First-principles data

According to HSE, monoclinic O9P2Ti2 (#14) (+1.6% uniaxial strain along [010]) has a length of lattice vector a of 5.165 Å, a length of lattice vector b of 11.32 Å, a cell length c of 14.41 Å, a ρ of 2.463 g cm⁻³, a nearest-neighbor distance averaged over all atoms of 1.584 Å and a min. Ti–1NN distance of 1.705 Å.

According to r²SCAN, Ti5Nb (Amm2) (-3% uniaxial strain along [001]) has a length of lattice vector a of 4.413 Å, a length of lattice vector b of 3.344 Å, a cell length c of 14.05 Å, a ρ of 5.323 g cm⁻³, a nearest-neighbor distance averaged over all atoms of 2.804 Å and a min. Nb–1NN distance of 2.796 Å.

At the r2SCAN+D3(BJ) level, monoclinic C6Cl4S4 (#14) (+1.2% uniaxial strain along [001]) shows a length of lattice vector a of 8.952 Å, a length of lattice vector b of 3.821 Å, a cell length c of 16.57 Å, a ρ of 2.023 g cm⁻³, a nearest-neighbor distance averaged over all atoms of 1.561 Å and a min. S–1NN distance of 1.745 Å.

According to r²SCAN, orthorhombic CaGe2Ni (#63) has a length of lattice vector a of 4.212 Å, a length of lattice vector b of 17.06 Å, a cell length c of 4.054 Å, a ρ of 5.563 g cm⁻³ and a nearest-neighbor distance averaged over all atoms of 2.533 Å. Experimentally, CaGe2Ni (Cmcm) has a = 4.221, b = 17.375, c = 4.051 Å (single crystal, single-crystal X-ray diffraction, on the paper's own axes).

According to r²SCAN, trigonal Cu4In3Sn3 (#156) has a length of lattice vector a of 4.293 Å, a cell length c of 12.61 Å, a ρ of 7.879 g cm⁻³ and a nearest-neighbor distance averaged over all atoms of 2.616 Å.

According to r²SCAN, monoclinic Hf2NiPtSi4 (#6) has a length of lattice vector a of 5.207 Å, a length of lattice vector b of 3.922 Å, a cell length c of 5.757 Å, a ρ of 10.21 g cm⁻³, a nearest-neighbor distance averaged over all atoms of 2.503 Å and a conventional unit cell angle β of 91.27 deg.

According to GGA-PBEsol, tetragonal LaMnNSi (#129) (spins ferromagnetic) has a length of lattice vector a of 3.771 Å, a cell length c of 8.559 Å, a ρ of 6.438 g cm⁻³ and a nearest-neighbor distance averaged over all atoms of 2.093 Å.

According to r²SCAN, orthorhombic IrY3 (#63) (at 4 GPa) has a length of lattice vector a of 3.859 Å, a length of lattice vector b of 11.88 Å, a cell length c of 8.918 Å, a ρ of 7.455 g cm⁻³, a nearest-neighbor distance averaged over all atoms of 2.852 Å and a min. Y–1NN distance of 2.830 Å.

According to r²SCAN, orthorhombic Al6AsN3P2 (#25) (at 8 GPa) has a length of lattice vector a of 3.062 Å, a length of lattice vector b of 4.648 Å, a cell length c of 9.899 Å, a ρ of 4.016 g cm⁻³, a nearest-neighbor distance averaged over all atoms of 2.115 Å and a min. Al–1NN distance of 1.952 Å.

According to r²SCAN, orthorhombic Hg2MgS5Zn2 (#20) has a length of lattice vector a of 5.635 Å, a length of lattice vector b of 28.49 Å, a cell length c of 5.640 Å, a ρ of 5.256 g cm⁻³ and a nearest-neighbor distance averaged over all atoms of 2.417 Å.

At the r²SCAN level, tetragonal CuIn3La4 (#123) shows a length of lattice vector a of 3.729 Å, a cell length c of 16.75 Å, a ρ of 6.870 g cm⁻³ and a nearest-neighbor distance averaged over all atoms of 3.335 Å.

At the r²SCAN level, high-temperature BaO3Si (-2.4% biaxial strain in the (100) plane) shows a length of lattice vector a of 4.657 Å, a length of lattice vector b of 5.482 Å, a cell length c of 12.18 Å, a ρ of 4.560 g cm⁻³, a nearest-neighbor distance averaged over all atoms of 1.808 Å and a min. Si–1NN distance of 1.595 Å. Experimentally, BaO3Si (P212121) has a = 4.58, b = 5.611, c = 12.431 Å (XRD, on the paper's own axes). Experimentally, unstrained BaO3Si (orthorhombic, P212121) has a density of 4.399 g/cm³ (298 K).

At the r²SCAN level, Nb4GaC3 (P63/mmc) shows a length of lattice vector a of 3.153 Å, a cell length c of 23.93 Å, a ρ of 7.696 g cm⁻³ and a nearest-neighbor distance averaged over all atoms of 2.278 Å.

According to GGA-PBE, orthorhombic AlErFe (#38) has a length of lattice vector a of 8.642 Å, a length of lattice vector b of 5.359 Å and a cell length c of 9.151 Å.

At the HSE06+D3 level, monoclinic C24H16S2 (#14) (at 2 GPa) shows a length of lattice vector a of 5.850 Å, a length of lattice vector b of 7.110 Å, a cell length c of 18.30 Å, a ρ of 1.651 g cm⁻³, a nearest-neighbor distance averaged over all atoms of 1.199 Å and a min. C–1NN distance of 1.081 Å. As measured, C24H16S2 (P21/c) has a = 6.148, b = 7.535 Å (single crystal, 293 K, single-crystal X-ray diffraction, on the paper's own axes).

According to GGA-PBEsol, orthorhombic BFe (#62) (spins parallel) has a length of lattice vector a of 5.315 Å, a length of lattice vector b of 2.941 Å, a cell length c of 3.958 Å, a ρ of 7.157 g cm⁻³ and a nearest-neighbor distance averaged over all atoms of 1.955 Å. In experiments on BFe (Pnma), a = 5.505 Å (powder XRD, on the paper's own axes) and the density is 6.75 g/cm³.